Computed values

Compound; Symmetry; Case; experiment; Method; Remark; Result
Na₂TaNbO₆; P4mm; -; -; r2SCAN meta-GGA; -; heat of formation -2.84 eV/atom
La₂PtAu; Amm2; -; -; GGA-PBE; -; electronic density of states near the Fermi level (within about 0.2 eV) 0.823 states/eV per atom
ordered PtGe₀.₅Si₀.₅; P2₁/m; -1.5% biaxial strain in the (010) plane; -; MS2; -; calculated electronic band gap 0.00 eV
InAlO3; C2/m; -; -; DFT-LDA; -; V/N 10.6 Å³ per atom
Sn₂WTeS₈; Pmm2; -; -; GGA-PBEsol; doubtful: the cells may differ in a second way, such as a distortion that only some of them made, so their differences needn't come from the stated change; "crystal density 4.978 g/cc; average nearest-neighbor distance 2.374 Å; lattice parameter a 3.301 Å; b-axis length 9.455 Å; cell length c 8.605 Å; ⟨d⟩ from the Te site to its 6 NNs 2.667 Å"
BC8 Si; -; -; volume = 18.26 Å³/atom (diffraction); r2SCAN meta-GGA; -; V/N 18.4 Å³ per atom
ZrO₂; Pca2₁; -0.5% biaxial strain in the (001) plane; unstrained ZrO2 (Pca21): volume = 11.28 Å³/atom (diffraction); r2SCAN meta-GGA; -; V/N 11.3 Å³ per atom
ordered PbS₀.₅Se₀.₅; R3m; -; -; PET-OMat-S (machine-learned potential); doubtful: it relaxed to a cell whose proportions differ from the given one's by over 8%; heat of formation -0.41 eV/atom
ordered Hf₀.₂₅Zr₀.₇₅O₂; Pmm2; -; -; r²SCAN0; -; calculated electronic band gap 6.95 eV
TiVO₃; R3c; -; -; HSE06 hybrid DFT; -; net magnetic moment μ 0.20 μB per atom
ordered In₀.₈Al₀.₂P; Cm; -; -; GGA-PBEsol; -; V/N 24.3 Å³ per atom
Ba₂LaFe₃O₉; P3̄m1; -1% uniaxial strain along [11-20]; -; DFT-LDA; -; "electronic density of states near the Fermi level (within about 0.4 eV) 0.341 states/eV per atom; spin polarization near the Fermi level -48.86 %; largest single-site spin moment (m_max) 2.585 Bohr magnetons; energy relative to the unstrained structure 1.097 meV atom⁻¹; uniaxial stress (tension positive) -2.924 GPa"